Simulation summary

1. TaNb2WCo8 (P3m1): DFT-r2SCAN formation energy per atom 0.04 eV atom⁻¹
2. SrMnSi (P4/nmm): DFT-PBEsol formation energy per atom -0.31 eV atom⁻¹
3. Cu2HgSnS4 (I-42m): r2SCAN+D3(BJ) (remark: doubtful: it includes the strain energy of another functional's geometry) formation energy per atom -0.45 eV atom⁻¹
4. Sc2In2P3F3 (C2): DFT-PBEsol formation energy per atom -1.68 eV atom⁻¹
5. Ca2VO4 (I4/mmm): optB86b-vdW (remark: doubtful: it includes the strain energy of another functional's geometry) formation energy per atom -3.06 eV atom⁻¹
6. NaIn2LaP2 (P-3m1): DFT-HSE06 (remark: doubtful: it includes the strain energy of another functional's geometry) formation energy per atom -0.33 eV atom⁻¹
7. NbMoO5 (P4/nmm): mBEEF formation energy per atom -2.51 eV atom⁻¹
8. MnNi2 (P21/m): DFT-PBEsol formation energy per atom -0.05 eV atom⁻¹
9. ScTi2As (Cmcm): WC (remark: doubtful: it includes the strain energy of another functional's geometry) formation energy per atom -0.68 eV atom⁻¹
10. SrNi3B (Imma): DFT-r2SCAN formation energy per atom -0.21 eV atom⁻¹
11. InAlTe2 (Cm): GAM (remark: doubtful: it relaxed to a cell whose proportions differ from the given one's by over 8%) formation energy per atom -0.04 eV atom⁻¹
12. ScTi3N4 (P63/mmc): DFT-HSE06 formation energy per atom -1.86 eV atom⁻¹
13. CaInF6 (Fm-3m): WC (remark: doubtful: it includes the strain energy of another functional's geometry) formation energy per atom -2.62 eV atom⁻¹
14. ScZrRuIn (P4mm): PET-MAD-S 1.6 (machine-learned potential) formation energy per atom -0.58 eV atom⁻¹
15. HfZrCSi (R3m): DFT-r2SCAN formation energy per atom -0.81 eV atom⁻¹
16. MnFePt2Ni4 (P-4m2): PET-OMat-S (machine-learned potential) formation energy per atom -0.19 eV atom⁻¹
17. ScTaN2O (P4mm): BEEF-vdW formation energy per atom -1.74 eV atom⁻¹
18. Cs2N3I (P4/mbm): DFT-HSE06 (remark: doubtful: it includes the strain energy of another functional's geometry) formation energy per atom -0.65 eV atom⁻¹
19. In4Bi (P-3m1): RPA@r2SCAN (remark: doubtful: it includes the strain energy of another functional's geometry) formation energy per atom 0.03 eV atom⁻¹
20. W2Co3Cu (R-3m): PET-OMat-S (machine-learned potential) formation energy per atom 0.12 eV atom⁻¹
21. Sr2CoZnO2Se2 (P3m1): DFT-r2SCAN formation energy per atom -1.90 eV atom⁻¹
22. NbMo2S4Se2 (P3m1): DFT (LDA) (remark: doubtful: it includes the strain energy of another functional's geometry) formation energy per atom -0.97 eV atom⁻¹
23. Cd4MnPd5 (P4/mmm), spins ferromagnetic: DFT-PBEsol formation energy per atom -0.36 eV atom⁻¹
24. U2Co2Ga (P4/mbm): DFT-PBEsol formation energy per atom -0.21 eV atom⁻¹
25. K2CaBr4 (I4/mmm): rMS-RPBEl formation energy per atom -1.90 eV atom⁻¹
26. InTe (Pm-3m): RPA@r2SCAN formation energy per atom -0.12 eV atom⁻¹ [experiment: InTe (I4/mcm): formation enthalpy -71.2 kJ/mol (298.15 K, direct synthesis in a calorimetric bomb)]
27. Pb5MgSeTe5 (P3m1): LAK (remark: doubtful: it includes the strain energy of another functional's geometry) formation energy per atom -0.54 eV atom⁻¹
28. YCo2Sb2 (I4/mmm): PET-OMat-S (machine-learned potential) formation energy per atom -0.37 eV atom⁻¹
29. o-Zr3N4: DFT-PBEsol formation energy per atom -1.69 eV atom⁻¹
30. C14H18Br2At2N2 (P-1): DFT-HSE06 (remark: doubtful: it includes the strain energy of another functional's geometry) formation energy per atom -0.18 eV atom⁻¹
31. YC (P63/mmc): SevenNet-l3i5 (machine-learned potential) formation energy per atom 0.24 eV atom⁻¹
32. WRe3P6Sb2 (Cm): DFT-PBEsol formation energy per atom -0.14 eV atom⁻¹